How well do first-principles methods describe SrCr2As2 (I4/mmm)?

Lattice constant a
- expt.: 3.918 Å
- calculated, GGA-PBE: 3.926 Å

Resistivity at 300 K
- expt.: 48 μΩ cm (in the basal plane, 300 K, four-probe)
- expt.: 430 μΩ cm (along c, 300 K, two-probe with soldered Sn contacts)
- calculated, GGA-PBEsol: 44 μΩ cm

Band gap
- expt.: 0 eV (metallic, no gap)
- calculated, SCAN: 0.00 eV
- calculated, r²SCAN: 0.00 eV
- calculated, BLYP: 0.00 eV
- calculated, GGA-PBE: 0.00 eV
- calculated, GGA-PBEsol: 0.00 eV

Lattice constant c
- expt.: 13.05 Å
- calculated, GGA-PBE: 13.1 Å

Debye temperature
- expt.: 256 K (calorimetric, T^3 term of the heat capacity)
- calculated, r²SCAN: 281 K